Cd2HgZn2S5 (cadmium mercury zinc sulfide) in R3m
functional: r2SCAN
lattice parameter a: 4.005 Å
cell length c: 49.87 Å

WMoSe4 (tungsten molybdenum selenide) in C2/m, substitutional vanadium impurity at the Mo site, 1 of 4 replaced
functional: PBE+D3(BJ)
lattice parameter a: 25.90 Å
cell length b: 3.284 Å
cell length c: 5.688 Å
average nearest-neighbor distance at the 6-coordinate dopant site: 2.481 Å
change in average atomic volume: -0.647 %

Fe-Co-Ni compound Fe3Co2Ni in P-3m1
functional: PBE
lattice parameter a: 4.023 Å
cell length c: 4.939 Å
density: 8.252 g/cc
average nearest-neighbor distance: 2.457 Å
minimum distance between any two atoms: 2.451 Å

FeB-type titanium monosilicide
functional: PBEsol
lattice parameter a: 6.454 Å
cell length b: 3.621 Å
cell length c: 4.964 Å
density: 4.349 g/cc
average nearest-neighbor distance: 2.467 Å
minimum distance between any two atoms: 2.391 Å
experiment: a = 6.55, b = 3.64, c = 4.99 Å (published cell of synthetic TiSi, on the paper's own axes), density = 4.24 g/cm³ (orthorhombic)

HfSnS4 (hafnium tin sulfide) in C2/m
functional: PBE+D3(BJ)
lattice parameter a: 13.12 Å
cell length b: 3.627 Å
cell length c: 6.365 Å
density: 5.276 g/cc
average nearest-neighbor distance: 2.551 Å
conventional unit cell angle β: 117.8 deg

AlAgSSe in R3m, substitutional Zn impurity at the Al site, ε_biaxial = +3%, strain plane (0001) in the ordered-cell basis, Zn doping level 14.3%
functional: PBE
lattice parameter a: 4.208 Å
cell length c: 19.61 Å
mean distance between the dopant and the closest atom: 2.247 Å
change in average atomic volume: 0.172 %

Sn2SSe2Te in Pm
functional: r²SCAN+D3(BJ)
lattice parameter a: 6.351 Å
cell length b: 3.875 Å
cell length c: 6.652 Å
density: 5.631 g/cc
average nearest-neighbor distance: 2.685 Å
conventional unit cell angle β: 90.27 deg

CaCd2Zn5O8 (calcium cadmium zinc oxide) in P3m1, substitutional In impurity at the Cd site (site 1 of 2), 25% In-doped
functional: PBEsol
lattice parameter a: 3.365 Å
cell length c: 21.96 Å
average nearest-neighbor distance at the 4-coordinate dopant site: 2.151 Å
change in average atomic volume: 0.390 %

zinc selenide (ZnSe)
functional: PBE
lattice parameter a: 5.736 Å
density: 5.081 g/cc
average nearest-neighbor distance: 2.484 Å
average distance between Zn and its 4 nearest neighbours: 2.484 Å
experiment: a = 5.655 Å (zincblende (B3)), density = 5.262 g/cm³ (cubic, single crystal, 298 K)

Mg-Al compound Mg3Al4 in C2/m, substitutional Zn impurity at the Al site (next to 6 Al and 6 Mg), 3.12% Zn-doped
functional: LDA
remark: doubtful: the cells may differ in a second way, such as a distortion that only some of them made, so their differences needn't come from the stated change
lattice parameter a: 10.31 Å
cell length b: 3.029 Å
cell length c: 8.237 Å
average nearest-neighbor distance at the 12-coordinate dopant site: 2.936 Å
change in average atomic volume: 1.338 %

HfNbS4 in P-3m1
functional: PBE+D3(BJ)
lattice parameter a: 3.469 Å
cell length c: 11.48 Å

SnSb2Te4, substitutional Bi impurity at the Sn site in a sheet, in-plane biaxial strain ε = +1%, substitution fraction 1/4
functional: PBEsol
lattice parameter a: 4.322 Å
thickness excluding van der Waals radii: 10.91 Å
average nearest-neighbor distance at the 6-coordinate dopant site: 3.144 Å
per-atom area change ΔA/A_0: 0.000 %

InGaN2 (indium gallium nitride) in R-3m, substitutional Sc impurity at the In site, 1 of 7 replaced
functional: PBE
lattice parameter a: 3.166 Å
cell length c: 15.57 Å
average nearest-neighbor distance at the 6-coordinate dopant site: 2.283 Å
change in average atomic volume: -0.905 %

Pt3SSe5 in P3m1, substitutional Cl impurity at the Se site (site 4 of 5), 20% Cl-doped
functional: PBE+D3(BJ)
lattice parameter a: 3.721 Å
cell length c: 14.77 Å
average nearest-neighbor distance at the 3-coordinate dopant site: 2.604 Å
change in average atomic volume: 2.041 %

Ge3Si3N8 in Pm
functional: PBEsol
lattice parameter a: 7.852 Å
cell length b: 3.009 Å
cell length c: 7.879 Å

Sc5InN6 (scandium indium nitride) in P2/m
functional: PBE
lattice parameter a: 5.568 Å
cell length b: 3.219 Å
cell length c: 7.863 Å